tetragonal MgAg2Sn (P4/mmm) | r2SCAN meta-GGA | shear modulus: 16.8 GPa | Young's modulus: 46.7 GPa | Poisson ratio: 0.39 | density: 7.55 g/cm³ | hydrostatic bulk modulus: 70.4 GPa | universal anisotropy index: 4.2
orthorhombic Sc4TeS2 (Cmcm) | r2SCAN meta-GGA | shear modulus: 35.0 GPa | Young's modulus: 92.7 GPa | Poisson ratio: 0.33 | density: 4.32 g/cm³ | hydrostatic bulk modulus: 88.5 GPa | universal anisotropy index: 1.6
monoclinic C13H13NO2 (P2_1) | r2SCAN+rVV10 | shear modulus: 4.9 GPa | Young's modulus: 13.0 GPa | Poisson ratio: 0.33 | density: 1.36 g/cm³ | hydrostatic bulk modulus: 12.0 GPa | universal anisotropy index: 1.2
Sc2MnSi2 (P4/mbm) | r2SCAN meta-GGA | shear modulus: 81.1 GPa | Young's modulus: 190 GPa | Poisson ratio: 0.17 | density: 3.89 g/cm³ | hydrostatic bulk modulus: 96.3 GPa | universal anisotropy index: 0.38
Ti5Ge (Cmmm) | r2SCAN meta-GGA | shear modulus: 51.3 GPa | Young's modulus: 134 GPa | Poisson ratio: 0.31 | density: 5.21 g/cm³ | hydrostatic bulk modulus: 114 GPa | universal anisotropy index: 2.6
orthorhombic GaAl3N4 (Pmn2_1) | r2SCAN meta-GGA | shear modulus: 128 GPa | Young's modulus: 318 GPa | Poisson ratio: 0.24 | density: 4.03 g/cm³ | hydrostatic bulk modulus: 207 GPa | universal anisotropy index: 0.06
Ca4Ga2N (I41/amd) | r2SCAN meta-GGA | shear modulus: 35.5 GPa | Young's modulus: 85.9 GPa | Poisson ratio: 0.21 | density: 3.24 g/cm³ | hydrostatic bulk modulus: 49.0 GPa | universal anisotropy index: 0.13
tetragonal Ca3Pt2Ag (P4/mmm) | r2SCAN meta-GGA | shear modulus: 28.4 GPa | Young's modulus: 73.8 GPa | Poisson ratio: 0.30 | density: 7.71 g/cm³ | hydrostatic bulk modulus: 61.2 GPa | universal anisotropy index: 0.12
tetragonal LiYF4 (I4_1/a) | r2SCAN meta-GGA | shear modulus: 33.7 GPa | Young's modulus: 89.6 GPa | Poisson ratio: 0.33 | density: 4.00 g/cm³ | hydrostatic bulk modulus: 86.2 GPa | universal anisotropy index: 1.0 [experiment: shear modulus = 32 GPa, Young's modulus = 75.8 GPa (tetragonal), Poisson's ratio = 0.33 (tetragonal), density = 3.99 g/cm³ (tetragonal, single crystal, undoped), bulk modulus = 81 GPa (Voigt average of ultrasonic elastic constants)]
Co4Ga (P-1) | r2SCAN meta-GGA | shear modulus: 66.4 GPa | Young's modulus: 178 GPa | Poisson ratio: 0.34 | density: 8.90 g/cm³ | hydrostatic bulk modulus: 183 GPa | universal anisotropy index: 5.1
γ2-Cr5Al8 | r2SCAN meta-GGA | shear modulus: 63.0 GPa | Young's modulus: 154 GPa | Poisson ratio: 0.22 | density: 4.08 g/cm³ | hydrostatic bulk modulus: 91.8 GPa | universal anisotropy index: 0.01 [experiment: density = 4.22 g/cm³ (γ, quenched from 1215 C, measured density)]
YFeO4 (I41/amd) | r2SCAN+U | shear modulus: 43.8 GPa | Young's modulus: 118 GPa | Poisson ratio: 0.34 | density: 4.38 g/cm³ | hydrostatic bulk modulus: 120 GPa | universal anisotropy index: 3.3
rhombohedral La2Zr3Zn2 (R3m) | r2SCAN meta-GGA | shear modulus: 31.6 GPa | Young's modulus: 81.2 GPa | Poisson ratio: 0.29 | density: 6.53 g/cm³ | hydrostatic bulk modulus: 62.3 GPa | universal anisotropy index: 0.55
orthorhombic Mg14ZrAl (Amm2) | r2SCAN meta-GGA | shear modulus: 20.1 GPa | Young's modulus: 52.5 GPa | Poisson ratio: 0.31 | density: 2.17 g/cm³ | hydrostatic bulk modulus: 45.8 GPa | universal anisotropy index: 1.0
trigonal SrCaCoF6 (P-31c) | r2SCAN+U | shear modulus: 23.8 GPa | Young's modulus: 63.7 GPa | Poisson ratio: 0.34 | density: 3.57 g/cm³ | hydrostatic bulk modulus: 61.7 GPa | universal anisotropy index: 1.5
orthorhombic CaMgSb2 (Pnma) | r2SCAN+rVV10 | shear modulus: 29.0 GPa | Young's modulus: 69.9 GPa | Poisson ratio: 0.20 | density: 4.64 g/cm³ | hydrostatic bulk modulus: 38.7 GPa | universal anisotropy index: 0.22
orthorhombic Bi2TeSe2 (Immm) | r2SCAN+rVV10 | shear modulus: 16.7 GPa | Young's modulus: 41.9 GPa | Poisson ratio: 0.26 | density: 7.00 g/cm³ | hydrostatic bulk modulus: 22.4 GPa | universal anisotropy index: 4.2 [experiment: Bi2TeSe2 (tetradymite structure, R-3m): density = 7.94 g/cm³ (from X-ray cell)]
luzonite-type In3GaAs4 (P-43m) | r2SCAN+rVV10 | shear modulus: 31.9 GPa | Young's modulus: 82.0 GPa | Poisson ratio: 0.28 | density: 5.56 g/cm³ | hydrostatic bulk modulus: 63.1 GPa | universal anisotropy index: 0.61
FeRh4Ir (Pmmm) | r2SCAN meta-GGA | shear modulus: 125 GPa | Young's modulus: 323 GPa | Poisson ratio: 0.30 | density: 13.4 g/cm³ | hydrostatic bulk modulus: 266 GPa | universal anisotropy index: 0.74
triclinic Sm(NH2SO3)3·H2O (P-1) | r2SCAN+rVV10 | shear modulus: 17.6 GPa | Young's modulus: 44.5 GPa | Poisson ratio: 0.27 | density: 2.92 g/cm³ | hydrostatic bulk modulus: 30.8 GPa | universal anisotropy index: 1.1
Y2Rh3Al (R-3m) | r2SCAN meta-GGA | shear modulus: 50.3 GPa | Young's modulus: 134 GPa | Poisson ratio: 0.34 | density: 8.00 g/cm³ | hydrostatic bulk modulus: 137 GPa | universal anisotropy index: 1.6
monoclinic Y2Si9B36C (Cm) | r2SCAN meta-GGA | shear modulus: 151 GPa | Young's modulus: 351 GPa | Poisson ratio: 0.16 | density: 2.85 g/cm³ | hydrostatic bulk modulus: 172 GPa | universal anisotropy index: 0.15
monoclinic Hf2TiTe4 (C2/m) | r2SCAN+rVV10 | shear modulus: 39.4 GPa | Young's modulus: 96.7 GPa | Poisson ratio: 0.23 | density: 8.38 g/cm³ | hydrostatic bulk modulus: 58.2 GPa | universal anisotropy index: 0.80
tetragonal Zr2Fe2Ga (P4/mbm) | r2SCAN meta-GGA | shear modulus: 43.2 GPa | Young's modulus: 115 GPa | Poisson ratio: 0.33 | density: 7.16 g/cm³ | hydrostatic bulk modulus: 114 GPa | universal anisotropy index: 1.8